At the DFT-r2SCAN level, Pb3SnHgTe5 (space group R3m) (remark: doubtful: so small a gap may close between the k-points) shows a theoretical band gap of 0.03 eV. At the MACE-MPA-0 (machine-learned potential) level, tetragonal NaAlSe2 (space group #122) shows a formation energy of -1.05 eV/atom. According to DFT-PBEsol, chalcopyrite CuBS2 ((100) in-plane biaxial strain of +1.6%) has a mean electron effective mass of 0.45 m_e. At the DFT-PBEsol level, monoclinic NaSnPO5 (space group #15) shows a formation energy of -2.08 eV/atom. At the PBEsol+DMFT level, trigonal SnV2S5Te (space group #156) (+1.5% biaxial (0001) strain at constant perpendicular cell length) shows a largest lasting moment of a d shell in the paramagnet of 0.700 μB, a largest instantaneous moment of a d shell of 1.918 μB and a mass enhancement of the quasiparticles of 1.614. According to DFT (LDA), hexagonal Hg3PdGa2Al3 (space group #189) (remark: doubtful) has a density of states within about 0.2 eV of the Fermi level of 0.403 states/eV per atom. According to DFT-r2SCAN, tetragonal Ti2RuNiBi2 (space group #122) has a formation energy of -0.36 eV/atom. According to DFT (LDA), WSe2 (space group P-6m2) (at 2 GPa) has a hole mass (harmonic mean over directions) of 0.801 m_e. Experiment gives WSe2 (monolayer, P63/mmc) a hole mass of 0.45 m_e (monolayer, temperature dependence of Shubnikov-de Haas oscillation amplitude). At the r2SCAN-L level, TiCoPtAl (space group Pmma) shows a density of states within about 0.2 eV of the Fermi level of 0.660 states/eV per atom. At the PET-MAD-S 1.6+D3(BJ) (machine-learned potential) level, tetragonal CBrN (space group #129) shows a formation energy of 0.37 eV/atom. Experiment gives CBrN (Pmmn) a formation enthalpy of 33.58 kcal/mol (298 K). At the rVV10 level, C16H12N2O8PtS4 (space group P-1) shows a volume of 11.2 Å³/atom. Experimentally, it has a volume of 11.49 Å³/atom (173 K, diffraction). At the r2SCAN+D3(BJ) level, tetragonal CI4 (space group #121) shows an onset of strong absorption (10 per μm) of 2.406 eV, a reflectance at 589 nm of 20.33 %, a refractive index at 589 nm of 2.565, an extinction coefficient at 589 nm of 0.410, a refractive index at 193 nm of 2.071 and an extinction coefficient at 193 nm of 0.838. At the DFT-r2SCAN level, Ga3AlPAs3 (space group Pmm2) (+1.5% uniaxial strain along [100]) shows a theoretical smallest direct gap of 1.472 eV. At the BEEF-vdW level, Mo2W2PdPt7 (space group Pmm2) (-0.75% biaxial strain in the (001) plane) shows a density of states within about 0.4 eV of the Fermi level of 0.573 states/eV per atom. According to DFT (LDA), monoclinic Hf2SnSe6 (space group #12) (at the lattice parameters of Ti2SnSe6) (remark: doubtful: the gap is so narrow that the bands may be crossed or inverted) has a theoretical band gap of 0.04 eV. According to HSE06+D3, monoclinic Bi2Al2Te3S3 (space group #6) has a theoretical smallest direct gap of 1.041 eV. At the DFT-r2SCAN level, BaCu2SnGe (space group I4mm) (+1.2% biaxial strain in the (001) plane) shows a volume of 22.2 Å³/atom. According to PET-OMat-S (machine-learned potential), BaMg2Ni3 (space group P4/mmm) has a shear modulus (Hill average) of 11.01 GPa, a Young's modulus (Hill average) of 30.95 GPa, an elastic constant C11 of 55.63 GPa, an elastic constant C12 of 55.18 GPa, an elastic constant C13 of 42.20 GPa and an elastic constant C33 of 113.2 GPa. According to DFT-r2SCAN, triclinic MgCd2Zn2O5 (space group #1) (Cm atomic arrangement) has an energy relative to the Imm2 order of 6.246 meV/atom. According to rVV10, C18H12CuS12 (space group P-1) has a volume of 12.6 Å³/atom. As measured, it has a volume of 12.90 Å³/atom (293 K, diffraction). According to DFT-PBEsol, monoclinic Ti3Te4 (space group #12) (P = 3 GPa) has a density of states within about 0.2 eV of the Fermi level of 0.739 states/eV per atom. At the MACE-MPA-0+D3(BJ) (machine-learned potential) level, MgHgZnTe3 (space group Imm2) (+3.6% shear strain between [010] and [001]) shows an energy relative to the unstrained cell of 2.753 meV/atom and a shear stress of 0.756 GPa. According to DFT-r2SCAN, trigonal HfNbS3Te (space group #156) (remark: doubtful) has a density of states within about 0.2 eV of the Fermi level of 0.497 states/eV per atom. According to DFT-r2SCAN, Li2NaTa3O9 (space group P-3m1) has a theoretical band gap of 2.39 eV.